DFT results

GW (G₀W₀@PBE) gives RuFe3Si4 (R3, rhombohedral) (remark: doubtful: the step to a band edge, which was taken from another method's bands, may not hold here) a computed Eg (direct) of 0.184 eV.
DFT-PBEsol gives Cd2SSe (P4/mmm, tetragonal) (-0.8% uniaxial strain along [001]) a strain energy per atom of 0.555 meV per atom and a uniaxial tensile stress (negative in compression) of -0.842 GPa.
DFT-r2SCAN gives monoclinic Na2CO3 (+3.6% biaxial strain in the (100) plane) an electron band mass of 0.61 m_0.
SevenNet-0 (machine-learned potential) predicts that Hf3TiO8 (P-4m2) has a V/N of 11.0 Å^3/atom.
DFT-PBE gives a 2D form of Cd2AsBr (+2.4% uniaxial strain in its plane, at right angles to a shortest lattice vector) an electron work function of 4.53 eV.
WC gives Li4Au2SnPb (R3m, rhombohedral) an electronic density of states near the Fermi level (within about 0.2 eV) of 0.259 states/eV per atom.
DFT-PBE predicts that Heusler Ni2MnSn (Fm-3m) (-1.5% biaxial strain in the (111) plane) has a computed bandgap energy of 0.00 eV.
DFT (LDA) predicts that ZrCl4 (P2/c) (at 1.5 GPa) has an electron band mass of 1.49 m_0.
PET-OMat-S (machine-learned potential) gives Al4TeSeP2 (Fmm2, orthorhombic) a V/N of 22.2 Å^3/atom.
LDA (VWN) gives C14 HfFe2 (P63/mmc) a total magnetic moment per atom of 0.91 μB per atom. Experiment gives HfFe2 (Fd-3m) a net moment of 1.12 μB/atom (at 4.2 K).
DFT (LDA) predicts that a 2D form of GeSSe (on the lattice of HfSSe) (remark: doubtful) has a conduction band minimum below the vacuum level of 6.23 eV.
DFT-r2SCAN predicts that ferrite (Fe) has an electronic density of states near the Fermi level (within about 0.2 eV) of 0.735 states/eV per atom, an average band velocity magnitude at EF of 4.494 10⁵ m/s, a spin polarisation near the Fermi level of -66.51 %, a polycrystalline shear modulus in the Voigt-Reuss-Hill approximation of 68.32 GPa, a modulus of elasticity (Hill average) of 181.7 GPa and a C11 of 227.1 GPa. Experiment gives it a shear modulus of 82 GPa (polycrystal, electrolytic), a Young's modulus of 205 GPa (polycrystal, mean of compiled measurements) and a C11 of 233.1 GPa (single crystal, 300 K).
MACE-MPA-0+D3(BJ) (machine-learned potential) predicts that InLuO3 (R32) has a heat of formation of -2.84 eV atom⁻¹.
DFT-r2SCAN predicts that rock-salt PbTe (Fm-3m, cubic) (+2.4% uniaxial strain along [001], other dimensions held) (remark: without LO-TO splitting) has a top zone-centre optical mode of 28 cm^-1. Measurements on unstrained PbTe (Fm-3m) find a highest zone-centre phonon of 31.69 cm⁻¹ (300 K, zone-centre TO phonon).
HSEsol gives a sheet of Pb3GeSSe2Te (+1.5% uniaxial strain along a shortest lattice vector, other dimensions held) (remark: doubtful) a conduction band minimum below the vacuum level of 3.58 eV.
PET-OMAD-S (machine-learned potential) gives TaNb3O8 (Cmmm, orthorhombic) a V/N of 11.7 Å^3/atom.
rev-vdW-DF2 gives SnGe5 (Imm2) a V/N of 26.1 Å^3/atom.
DFT-PBEsol predicts that TaSbS5 (I4mm) has a heat of formation of -0.16 eV atom⁻¹.
PET-OMAD-S+D3(BJ) (machine-learned potential) gives WMo3S3Se5 (P3m1, trigonal) (+0.8% biaxial strain in the (0001) plane) a strain energy per atom of 1.859 meV per atom and a mean in-plane stress σ∥ (positive = tensile) of 2.059 GPa.
DFT-r2SCAN predicts that Au4In7Bi (Amm2, orthorhombic) (+2.4% biaxial strain in the (100) plane) has a V/N of 25.0 Å^3/atom.
DFT-PBE predicts that InGa5P6 (Cm, monoclinic) has a heat of formation of -0.38 eV atom⁻¹.
PBEsol0 gives Al3AsBi2 (P3m1) (on the lattice of Al3AsSb2) a computed Eg (direct) of 0.956 eV.
revPBE predicts that RuNiGa2 (P4/mmm, tetragonal) (+4.5% shear strain between [100] and [001]) has a computed bandgap energy of 0.00 eV.
GFN1-xTB (tight binding) gives wurtzite GaAs (-2.4% biaxial strain in the (0001) plane) a strain energy per atom of 11.22 meV per atom and a mean in-plane stress σ∥ (positive = tensile) of -3.316 GPa.